{"compound": "orthorhombic Mg3TeS2", "space_group": "Cmc21, no. 36", "method": "r²SCAN", "V/N [Å³ per atom]": 25.9}
{"compound": "monoclinic LiGaGe2Se6", "space_group": "Cc, no. 9", "method": "PBE", "V/N [Å³ per atom]": 29.5}
{"compound": "CeNi4Tl", "space_group": "F-43m", "method": "r²SCAN", "V/N [Å³ per atom]": 14.8}
{"compound": "tetragonal BaAg2O2", "space_group": "I41/amd, no. 141", "method": "r²SCAN", "V/N [Å³ per atom]": 18.5}
{"compound": "tetragonal BaCdSe2", "space_group": "I4/mcm, no. 140", "method": "r²SCANh", "V/N [Å³ per atom]": 28.0}
{"compound": "Ni3GeAs5", "space_group": "Pmn21", "method": "r²SCAN", "V/N [Å³ per atom]": 16.2}
{"compound": "orthorhombic LaRhZn2", "space_group": "Cmcm, no. 63", "method": "PBE", "V/N [Å³ per atom]": 19.9}
{"compound": "MgMnZn2", "space_group": "Fm-3m", "method": "r²SCAN", "V/N [Å³ per atom]": 15.4}
{"compound": "trigonal MgAuBr", "space_group": "P-3m1, no. 164", "method": "r²SCAN+rVV10", "V/N [Å³ per atom]": 23.2}
{"compound": "tetragonal Ba2MnO4F2·H2O", "space_group": "P-421m, no. 113", "method": "r²SCAN+U", "V/N [Å³ per atom]": 14.7}
{"compound": "orthorhombic Cd3AsAt3", "space_group": "Pmm2, no. 25", "method": "r²SCAN+rVV10", "V/N [Å³ per atom]": 38.0}
{"compound": "monoclinic AgBr", "space_group": "C2/m, no. 12", "method": "HSE06", "V/N [Å³ per atom]": 29.5, "experiment": "AgBr (Fm-3m): volume = 24.04 Å³/atom (diffraction)"}
{"compound": "orthorhombic Li2(N3)Cl", "space_group": "Ibam, no. 72", "method": "PBE", "V/N [Å³ per atom]": 16.3}
{"compound": "tetragonal Ag2InGaS4", "space_group": "I-4, no. 82", "method": "r²SCANh", "V/N [Å³ per atom]": 23.0}
{"compound": "Ta5WC4", "space_group": "P63/mmc", "method": "r²SCAN", "V/N [Å³ per atom]": 12.5}
{"compound": "orthorhombic RhSbSe", "space_group": "Pmn21, no. 31", "method": "r²SCAN+D4", "V/N [Å³ per atom]": 20.6}
{"compound": "tetragonal RbNa3O2", "space_group": "P4/nmm, no. 129", "method": "r²SCAN", "V/N [Å³ per atom]": 15.8}
{"compound": "LiAuI4", "space_group": "Pc", "method": "optB86b-vdW", "V/N [Å³ per atom]": 33.9, "experiment": "LiAuI4 (P21/c): volume = 33.09 Å³/atom (diffraction)"}
{"compound": "Li2CdGeSe4", "space_group": "P-42m", "method": "HSEsol", "V/N [Å³ per atom]": 24.1}
{"compound": "tetragonal BaFeSi2O6", "space_group": "I4/m, no. 87", "method": "r²SCAN+U", "V/N [Å³ per atom]": 14.3}
{"compound": "P4O8", "space_group": "C2/c", "method": "r²SCAN", "V/N [Å³ per atom]": 14.4}
{"compound": "BiOsO4", "space_group": "Cmcm", "method": "r²SCAN", "V/N [Å³ per atom]": 13.2}
{"compound": "monoclinic PbS", "space_group": "P21/m, no. 11", "method": "r²SCAN", "V/N [Å³ per atom]": 56.6, "experiment": "PbS (Fm-3m): volume = 26.15 Å³/atom (diffraction)"}
{"compound": "trigonal BC8N", "space_group": "P3m1, no. 156", "method": "r²SCAN+rVV10", "V/N [Å³ per atom]": 8.7}
{"compound": "Pb2CdF6", "space_group": "I4/mmm", "method": "optB86b-vdW", "V/N [Å³ per atom]": 15.9}
{"compound": "PrCrGe3", "space_group": "P63/mmc", "method": "r²SCAN", "V/N [Å³ per atom]": 19.5, "experiment": "volume = 18.63 Å³/atom (295 K, diffraction)"}
{"compound": "cubic Th3Co3Sb4", "space_group": "I-43d, no. 220", "method": "r²SCAN", "V/N [Å³ per atom]": 22.4, "experiment": "volume = 21.93 Å³/atom (diffraction)"}
{"compound": "hexagonal Sc5Sn3", "space_group": "P63/mcm, no. 193", "method": "PBE", "V/N [Å³ per atom]": 23.6, "experiment": "volume = 22.85 Å³/atom (diffraction)"}
{"compound": "hexagonal NbMoN2", "space_group": "P63/mmc, no. 194", "method": "r²SCAN", "V/N [Å³ per atom]": 10.4}
{"compound": "NaTm(SO4)2", "space_group": "P21/m", "method": "r²SCAN", "V/N [Å³ per atom]": 12.4}
{"compound": "TeClF5", "space_group": "Cc", "method": "r²SCAN+D4", "V/N [Å³ per atom]": 17.7}
{"compound": "monoclinic KNaPtAs2", "space_group": "P21/c, no. 14", "method": "r²SCAN", "V/N [Å³ per atom]": 21.7}